First-principles data

We ran GGA-PBEsol on Hg2SSe [#156] (remark: doubtful) and found that its cell volume per atom is 27.3 Å³ per atom. We ran GGA-PBEsol on CaF2 [#225] (+2% biaxial strain in the (001) plane) and found that its cell volume per atom is 13.7 Å³ per atom. In the lab, unstrained CaF2 (Fm-3m) shows a volume of 13.50 Å³/atom (100 K, diffraction). When Fe5Ni [#65] is calculated with GGA-PBEsol, the cell volume per atom is 10.8 Å³ per atom. When Zr2TiPtSi4 [Pm] (+2% biaxial strain in the (001) plane) is calculated with PET-MAD-S 1.6 (machine-learned potential), the cell volume per atom is 16.9 Å³ per atom. When spinel CdIn2Se4 [Fd-3m] (+1.6% uniaxial strain along [111]) is calculated with PET-OMat-S (machine-learned potential), the cell volume per atom is 27.9 Å³ per atom. We ran PET-OMat-S (machine-learned potential) on ScHf2TaO8 [#82] (+2% biaxial strain in the (001) plane) and found that its cell volume per atom is 11.5 Å³ per atom. We ran MACE-MPA-0 (machine-learned potential) on CeNi5 [#191] (at 12 GPa, started as Imm2) and found that its cell volume per atom is 12.9 Å³ per atom. In the lab, CeNi5 (P6/mmm) at ambient pressure shows a volume of 13.72 Å³/atom (diffraction). We ran rigid-ion Morse (force field) on TiSiO4 [#82] and found that its cell volume per atom is 20.0 Å³ per atom. When h-BN-type MgO is calculated with DFT-LDA, the cell volume per atom is 10.9 Å³ per atom. In the lab, MgO (Fm-3m) shows a volume of 9.35 Å³/atom (300 K, diffraction). We ran GGA-PBE on TaRuS4 [#14] and found that its cell volume per atom is 17.0 Å³ per atom. We ran EAM (force field) on WPt3 [I4/mmm] (-0.75% biaxial strain in the (001) plane) and found that its cell volume per atom is 15.9 Å³ per atom. When In3GaSe4 [#6] is calculated with r2SCAN+D3(BJ), the cell volume per atom is 28.2 Å³ per atom. When anatase IrO2 [#141] is calculated with GGA-PBEsol, the cell volume per atom is 12.0 Å³ per atom. In experiments on IrO2 (P42/mnm), the volume is 10.68 Å³/atom (diffraction). We ran GGA-PBEsol on ScTe [#194] (+1% uniaxial strain along [0001]) and found that its cell volume per atom is 24.5 Å³ per atom. Experiment gives unstrained ScTe (P63/mmc) a volume of 24.71 Å³/atom (293 K, diffraction). We ran r2SCAN+D3(BJ) on Sn2SSe3 [#164] (P-3m1 order with 25% unlike pairs) and found that its cell volume per atom is 25.4 Å³ per atom. When α-CdSO4 [#31] (-1.5% uniaxial strain along [001]) is calculated with MACE-MPA-0 (machine-learned potential), the cell volume per atom is 12.7 Å³ per atom. When unstrained CdSO4 (Pmn21) is measured, the volume is 12.12 Å³/atom (diffraction).